Computed values

With DFT-PBEsol, we obtain for the (110) surface of RuIrCo3 (I4mm) (7.4 Å film) a calculated band gap of 0.00 eV.

In the lab, TaP (I41md) shows a band gap of 0 eV (metallic, no gap). Calculations on TaP (No. 109) with r²SCAN+D3(BJ) yield a calculated band gap of 0.00 eV.

With vdW-DF2, we obtain for the (100) surface of AgCuIn4 (I422) (10.3 Å film) a calculated band gap of 0.00 eV.

With HSE06@PBE, we obtain for a (110) surface slab of InP (≈13 Å thick, P → Sb substitution at the outermost P sites) a calculated band gap of 0.90 eV.

As measured, bulk Rh3Hf (Cu3Au type, Pm-3m) has a band gap of 0 eV (a metal, no gap). With DFT-r2SCAN, we obtain for the Rh<sub>3</sub>Hf (111) surface (No. 221) (6.8 Å thick film) a calculated band gap of 0.00 eV.

Calculations on a (110) surface slab of SiO<sub>2</sub> (ca. 11 Å thick) with DFT-PBE yield a calculated band gap of 4.28 eV.

With DFT-PBE, we obtain for the NbTa<sub>2</sub>C<sub>3</sub> (100) surface (No. 12) (6.7 Å thick film) a calculated band gap of 0.00 eV.

With HSE06@PBE, we obtain for cubic SrF<sub>2</sub> (No. 225) a calculated band gap of 9.10 eV.

Calculations on ZnCd<sub>2</sub>MgTe<sub>2</sub>S<sub>2</sub> (No. 1) with HSE06@PBE yield a calculated band gap of 2.11 eV.

In the lab, bulk PtGe (Pnma) shows a band gap of 0 eV (a metal, no gap). Calculations on the (100) surface of MnP-type PtGe (Pnma) (11.4 Å film) with DFT-r2SCAN yield a calculated band gap of 0.00 eV.

With PBE0, we obtain for Cd<sub>4</sub>SeS<sub>3</sub> (No. 215) a calculated band gap of 2.59 eV.

As measured, bulk Ga2PAs (alloy, F-43m) has a band gap of 2.0 eV (300 K). With DFT (LDA), we obtain for the CuPt-ordered Ga<sub>2</sub>PAs (11-20) surface (5.9 Å thick film) a calculated band gap of 0.21 eV.

When InGa3N4 (alloy, P63mc) is measured, the band gap is 2.55 eV (film, 105 nm, 295 K, optical transmission). With DFT-r2SCAN, we obtain for the InGa<sub>3</sub>N<sub>4</sub> (010) surface (No. 8) (5.0 Å thick film) a calculated band gap of 1.09 eV.

As measured, AgBr (Fm-3m) has a band gap of 2.5 eV (powder, UV-vis diffuse reflectance). With DFT-r2SCAN, we obtain for rock-salt AgBr (No. 225) a calculated band gap of 1.26 eV.

Measurements on Gd2O3 (Ia-3) find a band gap of 5.3 eV (approximate). Calculations on A-Gd<sub>2</sub>O<sub>3</sub> with HSE06+D3(BJ) yield a calculated band gap of 5.49 eV.

Calculations on OsCaSrH<sub>6</sub> (No. 216) with PW91 yield a calculated band gap of 2.58 eV.

Calculations on a (110) surface slab of InScN<sub>2</sub> (~9 Å thick ({100} of the parent cubic lattice), outermost Sc replaced by Al) with DFT-PBE yield a calculated band gap of 0.20 eV.

With HSE06@PBE, we obtain for CdZnMgO<sub>3</sub> (No. 8) a calculated band gap of 2.54 eV.

Experimentally, LiNbO3 (R3c) has a band gap of 4.0 eV (approximate value). Calculations on LiNbO3 (C2/c) with LAK yield a calculated band gap of 4.18 eV.

With GLLB-SC, we obtain for SnGe<sub>2</sub>SeTe<sub>2</sub> (No. 156) a calculated band gap of 0.30 eV.

Calculations on the AlGaPSb (11-20) surface (No. 156) (4.1 Å thick film) with DFT-HSE06 yield a calculated band gap of 2.26 eV.

Calculations on the AgLiF<sub>2</sub> (110) surface (No. 31) (8.5 Å thick film) with SCAN yield a calculated band gap of 2.02 eV.

Calculations on the Sn<sub>2</sub>Ag<sub>2</sub>Sr (100) surface (No. 139) (6.9 Å thick film) with DFT (LDA) yield a calculated band gap of 0.00 eV.

Calculations on Ga<sub>5</sub>PAs<sub>2</sub>Sb<sub>2</sub> (No. 44) with RPBE+D3 yield a calculated band gap of 0.00 eV.

Experiment gives bulk AlP (F-43m) a band gap of 2.45 eV (300 K, indirect absorption edge). Calculations on the zinc-blende AlP (110) surface (No. 216) (3.9 Å thick film) with DFT-HSE06 yield a calculated band gap of 3.05 eV.

Calculations on the (11-20) surface of CrSe (P63/mmc) (7.4 Å film) with DFT-PBE (remark: not the ground state) yield a calculated band gap of 0.00 eV.

With r²SCAN+D4, we obtain for BiSbSe<sub>3</sub> (No. 160) a calculated band gap of 0.15 eV.

Measurements on MoTe2 (P63/mmc) find an optical gap of 1.1 eV (nanostructure, 1 layer, absorption spectrum). Calculations on a two-dimensional crystal of 2H-MoTe<sub>2</sub> (No. 194) (thickness of 3 layers) with rev-vdW-DF2 yield a calculated band gap of 0.87 eV.

In the lab, bulk Cu2Sb (P4/nmm) shows a band gap of 0 eV (a metal, no gap). Calculations on the (001) facet of cuprostibite (Cu<sub>2</sub>Sb) (12.3 Å thick film) with PBE+D3(BJ) yield a calculated band gap of 0.00 eV.

Calculations on NiCoMoSi<sub>6</sub> (No. 107) with DFT-PBE yield a calculated band gap of 0.00 eV.

As measured, SiC (F-43m) has a band gap of 2.3 eV (3C, indirect). Calculations on zinc-blende SiC with optB88-vdW yield a calculated band gap of 1.54 eV.

Calculations on the (001) facet of ferruccite (NaBF<sub>4</sub>) (6.9 Å thick film) with HSE06@PBE yield a calculated band gap of 9.97 eV.